Calculated properties

rhombohedral bismuth triselenide (space group R3̄m, rhombohedral), isolated sheet, layer count 2
functional: HSE06@PBE
calculated smallest direct gap: 0.993 eV
observed: Bi2Se3 (tetradymite-type layered, R-3m): optical gap 0.82 eV (few layers, film, 2 layers, optical absorption)

ZrSnS4 (space group P2/m), sheet, 3 layers
functional: rev-vdW-DF2
remark: doubtful: the gap is so narrow that the bands may be crossed or inverted
calculated smallest direct gap: 0.846 eV

tetragonal zircon BiVO4 (space group I41/amd), (110) surface, 10.5 Å film
functional: DFT-r2SCAN
calculated smallest direct gap: 2.865 eV

indium(III) nitride (112̄0), film 5.3 angstroms in thickness
functional: DFT-PBE
calculated smallest direct gap: 0.357 eV
observed: bulk InN (P63mc): band gap 0.7 eV (approximate)

monoclinic Bi₃SbS₂TeSe₃ (space group Cm, monoclinic), isolated sheet, layer count 2
functional: r2SCAN+D3(BJ)
calculated smallest direct gap: 0.546 eV

Ga3P2As (space group Imm2)
functional: HSE06@PBE
calculated smallest direct gap: 2.226 eV

HfSiO4 (space group P-421m), (100) surface, 4.5 Å film
functional: DFT-HSE06
calculated smallest direct gap: 6.988 eV

Ga3PAs2 (space group P63mc), (10-10) surface, 10.2 Å film
functional: HSE06@PBE
calculated smallest direct gap: 1.697 eV

monoclinic Bi₂Sb₂S₃Te₃ (space group C2/m, monoclinic), isolated sheet, layer count 2
functional: PBE+D3(BJ)
calculated smallest direct gap: 0.533 eV

trigonal InAlN₂ (112̄0) (space group P3m1, trigonal), film 10.0 angstroms in thickness
functional: HSE06@PBE
calculated smallest direct gap: 1.957 eV
observed: Al0.5In0.5N (alloy, wurtzite, P63mc): optical gap 2.56 eV (film, sputtered on sapphire, degenerate n-type 10^20-10^21 cm-3, Burstein-Moss shifted)

trigonal MoSeTe (space group P3̄m1, trigonal), isolated sheet, layer count 1
functional: DFT (LDA)
calculated smallest direct gap: 1.413 eV

trigonal InBP₂ (112̄0) (space group P3m1, trigonal), film 7.3 angstroms in thickness
functional: PBE+D3(BJ)
calculated smallest direct gap: 1.007 eV

monoclinic magnesium metavanadate (space group C2/m, monoclinic)
functional: DFT (LDA)
calculated smallest direct gap: 2.659 eV

trigonal In₂PAs (112̄0) (space group P3m1, trigonal), film 6.4 angstroms in thickness
functional: HSE03
calculated smallest direct gap: 1.762 eV

W2S3Se (space group Pm)
functional: HSE06@PBE
calculated smallest direct gap: 2.029 eV

tetragonal SnGeO₄ (100) (space group P4̄2₁m, tetragonal), film 7.0 angstroms in thickness
functional: DFT-HSE06
calculated smallest direct gap: 3.135 eV